Computed values

Calculations on InHgO (Cmme) with MS2 yield a calculated bandgap energy of 0.00 eV.
Calculations on Al$_2$PBi (P3m1) (under biaxial strain of +2.4% in the (11$\bar{2}$0) plane, other dimensions fixed) with DFT-PBEsol yield a calculated bandgap energy of 0.00 eV.
Calculations on a 2D sheet of WSeTe with DFT-PBEsol yield a calculated bandgap energy of 1.42 eV.
Calculations on SnSi$_3$O$_8$ (P1) (keeping the Si$_3$GeO$_8$ lattice) with PBE0@PBE yield a calculated bandgap energy of 6.42 eV.
In experiments on Mo0.5W0.5Se2 (monolayer, P63/mmc), the optical gap is 1.63 eV (monolayer, 12 K, photoluminescence). With GW (G0W0 from PBE), we obtain for WMoSe$_4$ (P$\bar{6}$m2) (under biaxial strain of +1.6% in the (0001) plane) (remark: doubtful) a calculated bandgap energy of 0.92 eV.
With AM05, we obtain for Te$_2$MoO$_9$ (P$\bar{3}$m1) a calculated bandgap energy of 0.00 eV.
Calculations on Si$_3$C (P$\bar{4}$m2) (under biaxial strain of +1.2% in the (001) plane) with DFT-r2SCAN yield a calculated bandgap energy of 0.00 eV.
Calculations on Na$_4$GeCS$_6$ (Cm) with HSE06@PBE yield a calculated bandgap energy of 2.35 eV.
Calculations on Ca2ZrTiO6 (P4/mmm) (on the lattice of Sr2ZrTiO6) with r²SCAN+rVV10 yield a calculated bandgap energy of 1.97 eV.
When unstrained MoN (hexagonal, ordered, P63mc) is measured, the band gap is 0 eV (a metal, no gap). With DFT-r2SCAN, we obtain for WC-type MoN (under biaxial strain of -3% in the (10$\bar{1}$0) plane) a calculated bandgap energy of 0.00 eV.
Calculations on InBN$_2$ (P3m1) with TASK yield a calculated bandgap energy of 1.39 eV.
With PBE0, we obtain for WMoO$_4$ (P$\bar{3}$m1) a calculated bandgap energy of 1.60 eV.
Calculations on monoclinic InGaAl2As3Sb (P21) (at p = 3 GPa) with DFT-HSE06 yield a calculated bandgap energy of 1.57 eV.
Calculations on a 2D sheet of HfSSe with DFT-PBE yield a calculated bandgap energy of 0.64 eV.
Calculations on Si$_3$CO$_8$ (C2) with DFT-HSE06 yield a calculated bandgap energy of 7.70 eV.
With DFT-PBE, we obtain for Rb3Na2Br5 (I4/mmm) (on the lattice of K3Na2Br5) a calculated bandgap energy of 4.03 eV.